Formula & Symmetry & System & Method & Remark & Mean atomic volume [Å³ per atom] & measured \\
\hline
NGO & Pnma, no. 62 & - & r²SCAN0 & - & 11 & volume = 11.44 Å³/atom (diffraction) \\
TiFe & Pm-3m & - & r²SCANh & - & 14 & volume = 13.18 Å³/atom (diffraction) \\
magnesia & Fm$\bar{3}$m, no. 225 & on the r2SCAN structure & AFQMC & in a supercell of 8 atoms, carried to the infinite crystal by the RPA & 9 & volume = 9.34 Å³/atom (300 K, diffraction) \\
chalcopyrite AgInS2 & I-42d & - & BEEF-vdW & - & 26 & volume = 24.16 Å³/atom (diffraction) \\